First-principles data

HSE06 gives cubic PdS2 (space group Fd-3m) a calculated minimum direct band gap of 1.56 eV.

HSE06 gives monoclinic Bi2MnSe4 (space group C2/m) a calculated minimum direct band gap of 1.74 eV and a calculated SOC-corrected band gap of 1.01 eV.

HSE06 gives trigonal ZrMo3O8 (space group P3m1) a calculated minimum direct band gap of 2.00 eV.

Experiment gives MgZn2O3 (alloy, P63mc) a band gap of 3.99 eV (film, optical transmission). HSE06 predicts that orthorhombic MgZn2O3 (space group Cmc2_1) has a calculated minimum direct band gap of 3.43 eV.

HSE06 predicts that cubic Ho2V2O7 (space group Fd-3m) (remark: 4f levels left out) has a calculated minimum direct band gap of 2.31 eV.

Measurements on Zn2SbN3 (alloy, P63mc) find a band gap of 1.55 eV (film, 4.25 K, near-band-edge photoluminescence). r²SCAN+rVV10 gives orthorhombic Zn2SbN3 (space group Imm2) a calculated minimum direct band gap of 0.13 eV.

PBE0 predicts that monoclinic Ca2HfTiO6 (space group P2_1/c) has a calculated minimum direct band gap of 5.42 eV, a mass density of 5.62 g cm⁻³ and an energy above the convex hull of competing phases of 12 meV/atom.

HSE06 predicts that Ba4MgTeO8 (space group Cmmm) has a calculated minimum direct band gap of 3.96 eV.